Calculated properties

compound, symmetry, case, theory, remark, result, experiment
Pt₃TeS₄Se, "R3, No. 146", "2D sheet, 2 layers", DFT (LDA), -, calculated E_g^dir 0.614 eV, -
ZnPdRh₂Sc₄, "R3̄m, No. 166", -, rev-vdW-DF2, -, "near-Fermi-level density of states (DOS, window half-width ≈ 0.4 eV) 0.621 states/eV per atom", -
BiSb₃S₂Se₄, "Pm, No. 6", -, r2SCAN+D3(BJ), -, hole effective mass (harmonic mean over directions) 0.234 mₑ; G_VRH 16.42 GPa; VRH Young's modulus 40.14 GPa; excess enthalpy over a mechanical mixture of R3̄m Bi₂SSe₂ and R3̄m Sb₂SSe₂ -0.938 meV atom⁻¹; VRH Poisson's ratio 0.223, -
CuRh₃(112̄0) surface, "R3̄m, No. 166", 13.3 Å film, DFT-PBEsol, -, "near-Fermi-level density of states (DOS, window half-width ≈ 0.2 eV) 1.345 states/eV per atom", -
AgKCl₃, "C2/c, No. 15", "neutral Agᵢ center, 30-atom cell", DFT-HSE06, doubtful, cell spin magnetic moment 1 μB, -
PdPtTe₂Se₂(010) surface, "Pc, No. 7", 19.6 Å film, rVV10, doubtful: it includes the strain energy of another functional's geometry, γ_surf 0.38 J m-2, -
ZnHf₄GeC₂, "P6̄m2, No. 187", -, DFT-r2SCAN, -, "near-Fermi-level density of states (DOS, window half-width ≈ 0.4 eV) 0.374 states/eV per atom", -
Ca2GaSi, Amm2, "(010) surface, 4.4 Å film", DFT-PBEsol, -, γ_surf 0.93 J m-2, -
Ge₃Si₇C₂, "P3m1, No. 156", "neutral Cᵢ center, 36-atom cell, from the pure elements", DFT-PBEsol, "doubtful: the cells may differ in a second way, such as a distortion that only some of them made, so their differences needn't come from the stated change", defect formation energy 1.17 eV, -
Al₂CuNi₃, "P4/mmm, No. 123", -, PBEsol+DMFT, -, maximum PM-phase persistent d-shell moment 0.068 μB; maximum instantaneous local moment of a d shell 0.950 μB; QP mass enhancement 1.242, -
PrRuSi2, P21/m, "(010) surface, 4.1 Å film", PBEsol+SOC, -, "near-Fermi-level density of states (DOS, window half-width ≈ 0.2 eV) 2.097 states/eV per atom; largest atomic spin magnetic moment 2.028 μB; largest magnitude of the atomic orbital moment μ_L 1.414 μB", -
Zn₃CdMgTe₅, -, "(010) slab, about 9 Å thick (on the ordered crystal's own axes)", DFT-r2SCAN, -, electron affinity χ 3.19 eV, -
InZnAuSc(110) surface, "F4̄3m, No. 216", 9.4 Å film, DFT-PBEsol, -, γ_surf 1.04 J m-2, -
NbCu₃S₃Se, "R3m, No. 160", "neutral V_Nb center, 32-atom cell, from the pure elements", DFT-r2SCAN, -, defect formation energy 6.04 eV, -
TiPo, "P6₃/mmc, No. 194", "Hf_Ti center, 5.56% Hf", DFT-PBEsol, "doubtful: the cells may differ in a second way, such as a distortion that only some of them made, so their differences needn't come from the stated change", "near-Fermi-level density of states (DOS, window half-width ≈ 0.4 eV) 0.918 states/eV per atom", -
BaO₄(100) surface, "C2/c, No. 15", 4.9 Å film, r2SCAN+rVV10, -, IP 4.51 eV, -
Pt₃Ti₂Se₁₀, "C2/m, No. 12", "2D sheet, 1 layer", r2SCAN+D3(BJ), -, IP 5.38 eV, -
HfNi4Al3, P4/mmm, "neutral Hf vacancy, 32-atom cell, from the pure elements", DFT-PBEsol, -, defect formation energy 2.92 eV, -
InCu₃Au(001) surface, "Imma, No. 74", 19.1 Å film, DFT-HSE06, doubtful: it includes the strain energy of another functional's geometry, γ_surf 1.10 J m-2, -
AuAg₃Se₂, "R32, No. 155", -, DFT-HSE06, doubtful, calculated E_g^dir 1.218 eV, "AuAg3Se2 (I4132): band gap 0.9 eV (powder, diffuse reflectance)"
Sc4IrPd3, P4/mmm, "neutral Sc vacancy (next to 8 Pd and 6 Sc), 32-atom cell", r2SCAN+SOC, -, "near-Fermi-level density of states (DOS, window half-width ≈ 0.4 eV) 0.561 states/eV per atom", -
LaHCl₂, "R3m, No. 160", "2D sheet, 2 layers", optB88-vdW, -, calculated E_g^dir 4.301 eV, -
Cu₂Pt₂Co(101̄1) surface, "R3̄m, No. 166", 9.2 Å film, DFT (LDA), -, magnetization M 0.46 μ_B/atom, -
Al₃Cu₄Ir₃(100) surface, "P2/m, No. 10", 5.6 Å film, DFT-HSE06, -, work function 4.56 eV, -